Calculated properties

According to MS-B86bl, tetragonal In2GaAlN4 [#111] has a computed VBM–CBM gap of 0.79 eV. At the DFT-LDA level, tetragonal MgWRh2 [#123] (+4.5% biaxial strain parallel to (100)) (remark: doubtful) shows an avg. Fermi velocity vF of 4.575 10⁵ m/s. At the r2SCAN meta-GGA level, hexagonal BaSrMg4Ag6 [#191] (+4.5% biaxial strain parallel to (10-10)) shows a V/N of 24.7 Å³/atom. According to rVV10, trigonal TaTi3S4Se4 [#156] (in the TaMo3S4Se4 lattice) has a ⟨dNN⟩ of 2.511 Å and an average Ti-site bond length (6 nearest neighbors) of 2.483 Å. According to DFT (PBEsol), tetragonal Li2NaAuO [#123] has an incompressibility of 46 GPa. According to DFT (PBEsol), monoclinic Hf2VCN2 [#8] (remark: without LO-TO splitting) has a highest phonon wavenumber at q = 0 (without LO–TO splitting) of 633 cm-1. According to HSE06 hybrid DFT, trigonal LiIrTe2 [#164] (+4.5% [11-20]/[1-100] shear strain) has a computed VBM–CBM gap of 0.39 eV. According to PET-OMat-S (machine-learned potential), BaCaMo4O8 [Amm2] (+1.2% uniaxial strain along [001]) (remark: doubtful: it relaxed to a cell whose proportions differ from the given one's by over 8%; without LO-TO splitting) has a highest phonon wavenumber at q = 0 (without LO–TO splitting) of 585 cm-1. According to r2SCAN meta-GGA, Sc2FeCuCo4C2 [I4/mmm] (remark: without LO-TO splitting) has a highest phonon wavenumber at q = 0 (without LO–TO splitting) of 706 cm-1. At the sX-LDA level, alpha-germanium selenide [#62] (+1% [010] uniaxial strain, lateral dimensions fixed) shows a computed Eg (direct) of 1.231 eV. As measured, unstrained GeSe (Pnma) has a smallest direct gap of 1.15 eV (single crystal, room-temperature absorption). At the BLYP level, orthorhombic BaPdGe3 [#42] shows an average DOS within approximately ±0.4 eV of the Fermi level of 0.402 states/eV per atom. At the r2SCAN+rVV10 level, monoclinic Mg8NiRh3 [#12] shows a heat of formation of -0.32 eV atom⁻¹. According to r2SCAN meta-GGA, trigonal RbSnAs [#156] has a heat of formation of -0.47 eV atom⁻¹. According to r2SCAN meta-GGA, ZrNi4Cu [F-43m] has a conduction-electron mean free path at 300 K of 8.837 nm. According to MACE-MPA-0 (machine-learned potential), orthorhombic Sc4CuAgGa6 [#42] (remark: doubtful: the cell and its end members may not have kept one structure) has an alloy formation enthalpy from the Pmm2 parent compounds Sc2CuGa3 and Sc2AgGa3 of 2.530 meV per atom. According to HSE12s, monoclinic PdNb2S4Se2 [#12] (+1% [010] uniaxial strain, lateral dimensions fixed) has an average DOS within approximately ±0.2 eV of the Fermi level of 0.129 states/eV per atom. According to rSCAN, ZrCu2Zn [Fm-3m] has an average DOS within approximately ±0.2 eV of the Fermi level of 0.305 states/eV per atom and an avg. Fermi velocity vF of 5.933 10⁵ m/s. At the DFT (PBEsol) level, Zr2VC3 [P-3m1] (on the lattice of Ta2VC3) shows an intrinsic resistivity at 300 K of 32.8 micro-ohm cm. According to DFT (PBEsol), orthorhombic Sn5S3Se2 [#71] has a V/N of 24.7 Å³/atom. At the HSE06 hybrid DFT level, tetragonal HfW3 [#123] (remark: without LO-TO splitting) shows a highest phonon wavenumber at q = 0 (without LO–TO splitting) of 213 cm-1. At the DFT (PBEsol) level, tetragonal Sr2MgNSb [#123] shows a V/N of 23.6 Å³/atom. According to DFT-LDA, CrB-type tantalum monoboride (+1.5% [100]/[010] shear strain) has an average DOS within approximately ±0.2 eV of the Fermi level of 0.216 states/eV per atom and an avg. Fermi velocity vF of 6.454 10⁵ m/s. At the SOGGA level, TiZn2Si [P4/mmm] (-2% biaxial strain in the (001) plane) shows a V/N of 13.3 Å³/atom. At the HSE06 hybrid DFT level, Al4SnSiTe2 [I-4] (on the lattice of Al4SnSiSe2) shows a computed Eg (direct) of 1.359 eV.